compound & space group & case & method & remark & result & experiment \\
\hline
wurtzite-derived Mg$_2$N$_3$P & - & - & HSE06 & - & calculated minimum direct band gap 5.80 eV; ρ 3.13 g/cm3 & - \\
O$_8$Rb$_2$SbSc$_2$Sm & P$\bar{1}$, no. 2 & - & r²SCAN+rVV10 & 4f moments left out & magnetic moment 0.00 μB/atom & - \\
Li7Pt2As3 & P3m1 & - & PBE & - & V/N 14.1 Å³/atom & - \\
BaLa$_2$O$_6$Th & P$\bar{3}$m1, no. 164 & - & r2SCAN & - & V/N 16.9 Å³/atom & - \\
CaY2H6 & Immm & - & PBE & - & ρ 3.40 g/cm3; energy above the convex hull of competing phases 14 meV/atom; cohesion energy 3.30 eV atom⁻¹; total DOS at the Fermi energy 0.22 per eV per atom & - \\
AlH$_6$KMg & I4/mmm, no. 139 & - & PBEsol & - & calculated E$_{gap}$ 1.37 eV & - \\
AgBiTe2 & R-3m & - & r²SCAN+rVV10 & - & magnetic moment 0.00 μB/atom & - \\
CdMn4O5 & I4/m & - & r²SCAN+U & - & largest site-resolved magnetic moment 4.22 μB; magnetic polarization J 0.00 T; energy of the lowest non-ferromagnetic order relative to the ferromagnetic state -46 meV per magnetic atom & - \\
In$_3$Pa & Pm$\bar{3}$m, no. 221 & - & r2SCAN & - & ρ 9.54 g/cm3; energy above the convex hull of competing phases -139 meV/atom; cohesion energy 3.65 eV atom⁻¹; total DOS at the Fermi energy 1.21 per eV per atom & - \\
BeMnNi$_6$Te & Amm2, no. 38 & - & r²SCAN+rVV10 & the magnetic order is undecided & largest site-resolved magnetic moment 3.55 μB; magnetic polarization J 0.63 T; magnitude of the spin polarisation of the Fermi-level density of states 22 % & - \\
In$_2$Zr & I4$_1$/amd, no. 141 & - & r2SCAN & - & K$_0$ 91 GPa & - \\
Cs$_2$CuF$_9$Rb$_5$ & C2/m, no. 12 & - & r2SCAN & - & formation enthalpy -2.68 eV atom⁻¹ & - \\
OsSiSr & P4/nmm, no. 129 & - & PBEsol, harmonic & - & lowest Γ-point optical phonon frequency (PBEsol, negative if imaginary) 103 cm-1; ω$_{max}$(Γ) (PBEsol, no NAC) 377 cm-1; PBEsol frequency of the softest cell-doubling mode (negative values denote imaginary modes) 25 cm-1; PBEsol minimum phonon frequency ω$_{min}$ (negative if imaginary, otherwise set to 0) 0 cm-1; maximum phonon frequency (PBEsol) 404 cm-1; average phonon frequency (PBEsol) 191 cm-1 & - \\
CaGe$_3$Ir & I4mm, no. 107 & - & r2SCAN & - & V/N 19.5 Å³/atom & - \\
Mn3Pd & Pm-3m & - & PBE & - & largest site-resolved magnetic moment 3.32 μB; magnetic polarization J 0.61 T; magnitude of the spin polarisation of the Fermi-level density of states 80 %; energy of the lowest non-ferromagnetic order relative to the ferromagnetic state -301 meV per magnetic atom & - \\
clinocervantite (diantimony tetroxide) & - & - & r²SCAN+D3 & - & V/N 12.7 Å³/atom & volume 12.66 Å³/atom (diffraction) \\
Cr$_3$KSe$_3$ & P6$_3$/m, no. 176 & - & PBE & - & calculated E$_{gap}$ 0.00 eV & - \\
Al$_2$C$_3$Y$_2$ & R$\bar{3}$m, no. 166 & - & r²SCAN+D3 & - & magnetic moment 0.00 μB/atom & - \\
BrO$_3$RbSb$_2$ & R3m, no. 160 & - & HSE06 & - & calculated E$_{gap}$ 3.99 eV & - \\
CMgMn$_3$ & Pm$\bar{3}$m, no. 221 & - & PBE & - & ρ 5.53 g/cm3; energy above the convex hull of competing phases 100 meV/atom; cohesion energy 4.18 eV atom⁻¹; total DOS at the Fermi energy 0.49 per eV per atom & - \\
Au$_2$Cu$_3$Pd & P4/nmm, no. 129 & - & r2SCAN & - & V/N 14.1 Å³/atom & - \\
Au$_2$Mn & I4/mmm, no. 139 & - & r2SCAN & - & ρ 14.84 g/cm3; energy above the convex hull of competing phases -23 meV/atom; cohesion energy 3.66 eV atom⁻¹; total DOS at the Fermi energy 0.32 per eV per atom & density 15.33 g/cm³ (body-centred tetragonal, powder, Debye-Scherrer X-ray diffraction) \\
F$_4$RbSc & Cmcm, no. 63 & - & r²SCAN+rVV10 & - & ρ 3.39 g/cm3; cohesion energy 5.34 eV atom⁻¹ & - \\
cubic cesium strontium chloride & Pm$\bar{3}$m, no. 221 & spin-unpolarized & r2SCAN & - & V/N 36.5 Å³/atom & - \\
IrHg & P4/mmm & - & r2SCAN & - & K$_0$ 186 GPa & - \\
BeMg$_3$Si$_2$Y$_3$ & P$\bar{6}$2m, no. 189 & - & r2SCAN & - & magnetic moment 0.06 μB/atom & - \\
HfSe$_3$Ta$_5$ & Pmmn, no. 59 & - & r²SCAN+rVV10 & - & ρ 12.68 g/cm3; energy above the convex hull of competing phases 34 meV/atom; cohesion energy 6.94 eV atom⁻¹; total DOS at the Fermi energy 0.31 per eV per atom & - \\
F$_6$InThTl & P$\bar{6}$, no. 174 & - & HSE06 & - & calculated E$_{gap}$ 3.44 eV & - \\
Tl3Fe2Br2Cl7 & Cm & - & r²SCAN+U+rVV10 & - & magnetic moment 0.00 μB/atom & - \\
H$_2$MnNNa$_3$ & P4/nmm, no. 129 & - & r²SCAN+rVV10 & - & formation enthalpy -0.28 eV atom⁻¹ & - \\
ILiO$_6$Sr$_2$ & C2/m, no. 12 & - & r2SCAN & - & ρ 5.42 g/cm3; energy above the convex hull of competing phases -42 meV/atom; cohesion energy 4.37 eV atom⁻¹ & - \\
potassium fluoride (KF) & F$\bar{4}$3m, no. 216 & - & r²SCANh & - & calculated minimum direct band gap 6.92 eV; ρ 1.90 g/cm3; energy above the convex hull of competing phases 132 meV/atom & KF (cubic, Fm-3m): density 2.48 g/cm³ (298 K); KF (rocksalt, Fm-3m): band gap 10.7 eV \\